Q: What does r2SCAN+rVV10 give for rhombohedral HgGa₄P₄Se in R3m, #160?
A: The theoretical E_g^dir is 1.177 eV.

Q: What does DFT-LDA give for tetragonal YAsO₂F₂ in P4̄m2, #115?
A: The theoretical E_g^dir is 2.536 eV.

Task: estimate the HSE06 hybrid DFT result for tetragonal RbNaMg₂As₂ in P4mm, #99 (same cell size and shape as KNaMg₂As₂).
Answer: theoretical E_g^dir 1.742 eV

Task: estimate the HSE06 hybrid DFT result for orthorhombic ZrGeO₄ (zirconium germanate) in Cmmm, #65 ((010) plane strained biaxially by -2.25%, remaining dimensions unchanged).
Answer: theoretical E_g^dir 3.348 eV

Q: What does DFT (PBEsol) give for tetragonal Ga₄CO₄ in I4̄, #82 (+1% strain applied along the [110] axis)?
A: The theoretical E_g^dir is 2.049 eV.

Q: What does HSE06 hybrid DFT give for CdHg2Zn2Se5 in I-4m2?
A: The theoretical E_g^dir is 0.974 eV.

Task: estimate the GW (G₀W₀@HSE06) result for tetragonal AgGaGeSe₄ in I4̄, #82 (+2.4% strain applied along the [100] axis).
Answer: theoretical E_g^dir 2.565 eV
In the lab, unstrained Ag0.5Ga0.5Ge0.5Se2 (alloy, I-42d) shows a band gap of 2.01 eV (UV-Vis diffuse reflectance).

Q: What does r2SCAN meta-GGA give for Zn2Cd3S3Se2 in R3m?
A: The theoretical E_g^dir is 1.048 eV.